Q: What does r²SCAN give for ScAl2N3 (space group I-4m2) (-1% uniaxial strain along [001])?
A: The computed band gap is 2.84 eV.

Q: What does BEEF-vdW give for inverse Heusler Mn2RuSn ((111) biaxial strain, ε = -0.5%)?
A: The computed band gap is 0.00 eV.

Task: estimate the PBEsol+DMFT result for beta-MoB (space group Cmcm) (+1.2% biaxial strain in the (100) plane).
Answer: computed band gap 0.00 eV
Experimentally, unstrained MoB (β, Cmcm) has a band gap of 0 eV (metallic, no gap).

Q: What does HSE give for YNbO4 (yttrium niobate) (space group P2/c)?
A: The computed band gap is 4.98 eV.
As measured, YNbO4 (monoclinic fergusonite, C2/c) has a band gap of 4.55 eV (powder, UV-vis diffuse reflectance).